Computed values

DFT (PBEsol) gives hexagonal InN (at 6 GPa) a VRH shear modulus G of 51.21 GPa, a modulus of elasticity (Hill average) of 139.0 GPa, a single-crystal elastic constant C11 of 237.2 GPa, a single-crystal elastic constant C12 of 136.3 GPa, a single-crystal elastic constant C13 of 116.8 GPa and a single-crystal elastic constant C33 of 244.8 GPa. Measurements on InN (P63mc) find a C11 of 225 GPa (film, grazing-incidence inelastic x-ray scattering), a C13 of 108 GPa (film, grazing-incidence inelastic x-ray scattering) and a C33 of 265 GPa (film, grazing-incidence inelastic x-ray scattering). Measurements on InN (P63mc) at ambient pressure find a C12 of 104 GPa (298 K).
DFT (PBEsol) predicts that TiSi₂C₃ (P3m1, No. 156) (-1.5% biaxial strain in the (0001) plane) has a lowest ω_opt(Γ) (< 0 if imaginary) of 117.5 cm^-1, a lattice thermal conductivity (κxx + κyy + κzz)/3 at 300 K of 116.3 W m⁻¹ K⁻¹, a κ_lat ⊥ c at 300 K of 150.0 W m⁻¹ K⁻¹, a lattice thermal conductivity parallel to c (300 K) of 48.72 W m⁻¹ K⁻¹ and a mean phonon thermal conductivity κph at 300 K, excluding phonon-isotope scattering of 131.0 W m⁻¹ K⁻¹.
DFT (r2SCAN) gives ordered Al₀.₂₅Ga₀.₇₅P (P4̄3m, No. 215) (remark: doubtful: it includes the strain energy of another functional's geometry) an enthalpy of mixing ΔH_mix from the F4̄3m end members GaP and AlP of 1.882 meV/atom.
DFT (PBEsol) gives wurtzite SiC (+0.8% biaxial strain in the (0001) plane) a strain energy Es of 2.407 meV/atom and an average in-plane stress (σxx + σyy)/2 (tensile > 0) of 4.660 GPa.
SevenNet-0 (machine-learned potential) gives CoNiAl₂ (P4/mmm, No. 123) an enthalpy of mixing ΔH_mix from the Pm3̄m end members NiAl and CoAl of 2.766 meV/atom.
DFT (PBEsol) predicts that KYS₂ (R3̄m, No. 166) (-0.75% biaxial strain in the (0001) plane) has a VRH shear modulus G of 30.77 GPa, a modulus of elasticity (Hill average) of 76.39 GPa, a single-crystal elastic constant C11 of 100.1 GPa, a single-crystal elastic constant C12 of 27.80 GPa and a single-crystal elastic constant C13 of 27.11 GPa.
DFT (PBEsol) predicts that B2 CoAl (Pm-3m) has an ab-plane ρ × λ of 17.15 10⁻¹⁶ Ω m² and a bulk resistivity × MFP, c direction of 17.06 10⁻¹⁶ Ω m².
DFT (PBE) predicts that L12 ZrAl₃ has a near-Fermi-level density of states (DOS, window half-width ≈ 0.2 eV) of 0.458 states/eV per atom, a VRH shear modulus G of 65.86 GPa, a modulus of elasticity (Hill average) of 163.1 GPa, a single-crystal elastic constant C11 of 178.5 GPa, a single-crystal elastic constant C12 of 66.35 GPa and a single-crystal elastic constant C44 of 73.32 GPa. In experiments on ZrAl3 (phase not stated), the Young's modulus is 196 GPa (phase of the measured sample not explicitly stated).
DFT (PBEsol) gives Al2PSb (P-4m2) (remark: doubtful) an electron effective mass of 0.20 m_e.
DFT (PBEsol) gives rocksalt MgSe (at 3 GPa) a VRH shear modulus G of 49.75 GPa, a modulus of elasticity (Hill average) of 122.8 GPa, a single-crystal elastic constant C11 of 154.2 GPa, a single-crystal elastic constant C12 of 38.55 GPa and a single-crystal elastic constant C44 of 45.00 GPa.
GFN1-xTB (tight binding) predicts that zincblende GaAs (F4̄3m, No. 216) (+1.5% uniaxial strain along [001]) has a strain energy Es of 0.917 meV/atom and a stress along the uniaxial loading direction (positive for tension) of 0.838 GPa.
DFT (PBEsol) gives hawleyite (CdS) a VRH shear modulus G of 17.53 GPa, a modulus of elasticity (Hill average) of 47.94 GPa, a ΔE relative to the WZ phase of 1.68 meV/atom, a Voigt-Reuss-Hill Poisson ratio ν_VRH of 0.367 and a polycrystalline longitudinal elastic wave velocity vl of 4.146 km/s. In experiments on CdS (P63mc), the Young's modulus is 45 GPa and the longitudinal speed of sound is 4.5 km/s (single crystal, 300 K, piezoelectrically active mode). In experiments on CdS (hexagonal, P63mc), the shear modulus is 15 GPa (polycrystal, 293 K) and the Poisson's ratio is 0.38 (polycrystal, 293 K).
rev-vdW-DF2 predicts that graphite (C) (P63/mmc) (-1.2% biaxial strain in the (0001) plane) has an average in-plane stress (σxx + σyy)/2 (tensile > 0) of -15.97 GPa.
DFT (PBEsol) predicts that CuBaAs (P6̄m2, No. 187) has a theoretical density of 6.329 g cm⁻³, an average nearest-neighbor distance ⟨dNN⟩ of 2.764 Å, a length of lattice vector a of 4.266 Å, a lattice constant c of 4.591 Å and a mean distance between the copper site and the 3 closest atoms of 2.463 Å.
PET-OMAD-S+D3(BJ) (machine-learned potential) gives ScAlN2 (R-3m) an average volume per atom of 9.5 Å3/atom.
non-SCC DFTB (tight binding) predicts that beta-cristobalite SiO2 (I-42d) (at 4 GPa) has an average volume per atom of 12.0 Å3/atom. Experiment gives SiO2 (P3221) at ambient pressure a volume of 12.56 Å³/atom (diffraction).
DFT (PBEsol) gives α-MgH₂ a bulk modulus B of 52 GPa. Experiment gives it a bulk modulus of 45 GPa (TiO2 type).
GLLB-SC gives zincblende BP (F4̄3m, No. 216) a computed band gap of 1.81 eV. As measured, BP (F-43m) has a band gap of 2.0 eV (zinc blende).
DFT (PBEsol) predicts that 3C-GaP (-3% biaxial strain in the (111) plane, other dimensions held) has a strain energy Es of 26.22 meV/atom.
hybrid DFT (HSE06) predicts that BaMg₂SbAs (C2/m, No. 12) has a computed band gap of 1.47 eV.
DFT (PBE) gives Li₃Ga₂ (R3̄m, No. 166) a computed band gap of 0.00 eV.
DFT (r2SCAN) predicts that cubic ZnS (+3% biaxial strain in the (001) plane, other dimensions held) has a hole conductivity effective mass (directional harmonic mean) of 0.394 m_e, a strain energy Es of 17.46 meV/atom and an average in-plane stress (σxx + σyy)/2 (tensile > 0) of 4.522 GPa. When unstrained ZnS (zincblende, F-43m) is measured, the hole mass is 0.59 m_e (300 K).
DFT (PBEsol) gives VPd2 (Immm) a bulk modulus B of 223 GPa.
HSE06@PBE predicts that YTaSe₄ (P2/c, No. 13) has a computed lowest direct band-gap energy E_dir of 1.614 eV.